{"compound": "In2Ga2Al3P7", "space_group": "#160", "method": "r²SCAN", "remark": "doubtful", "κ_L along the c axis at 300 K [W/mK]": 16.67}
{"compound": "MgBe2Zn2S5", "space_group": "#160", "method": "r²SCAN", "remark": "doubtful", "κ_L along the c axis at 300 K [W/mK]": 7.436}
{"compound": "CdZnS2", "space_group": "#122", "method": "r²SCAN", "remark": "doubtful", "κ_L along the c axis at 300 K [W/mK]": 9.872}
{"compound": "Ge5SnN8", "space_group": "#166", "method": "r²SCAN", "remark": "doubtful", "κ_L along the c axis at 300 K [W/mK]": 33.62}
{"compound": "GeSi2", "space_group": "#141", "system": "at a pressure of 1.5 GPa", "method": "PBEsol", "remark": "doubtful: two programs disagree under PBEsol", "κ_L along the c axis at 300 K [W/mK]": 45.72}
{"compound": "CdHgZn3Te5", "space_group": "#160", "method": "r²SCAN", "remark": "doubtful: the k-mesh, or the interpolation on it, may be too coarse", "κ_L along the c axis at 300 K [W/mK]": 1.349}
{"compound": "Mg2CdP2", "space_group": "P3m1", "method": "r²SCAN", "remark": "doubtful: two programs disagree under PBEsol", "κ_L along the c axis at 300 K [W/mK]": 1.473}
{"compound": "rhombohedral tungsten(IV) sulfide", "system": "ε_[11-20] = +1%, uniaxial", "method": "rev-vdW-DF2", "remark": "doubtful: two programs disagree under rev-vdW-DF2", "κ_L along the c axis at 300 K [W/mK]": 3.210, "experimental value": "unstrained WS2 (P63/mmc): thermal conductivity = 2.9 W/(m K) (along c, 295 K, frequency-domain thermoreflectance)"}
{"compound": "CuInS2", "space_group": "R3m", "method": "PBEsol", "remark": "doubtful", "κ_L along the c axis at 300 K [W/mK]": 2.877, "experimental value": "CuInS2 (chalcopyrite, I-42d): thermal conductivity = 0.037 W/(cm K), or 3.7 W/(m K)"}
{"compound": "Mg2CdO3", "space_group": "#164", "system": "at a pressure of 6 GPa", "method": "PBEsol", "remark": "doubtful", "κ_L along the c axis at 300 K [W/mK]": 9.534}
{"compound": "CdHgS2", "space_group": "#156", "system": "m/n superlattice, m = 2, n = 2", "method": "PBEsol", "remark": "doubtful", "κ_L along the c axis at 300 K [W/mK]": 1.588}
{"compound": "GaAl2BN4", "space_group": "#121", "system": "at a pressure of 9 GPa", "method": "PBEsol", "remark": "doubtful: two programs disagree under PBEsol", "κ_L along the c axis at 300 K [W/mK]": 81.86}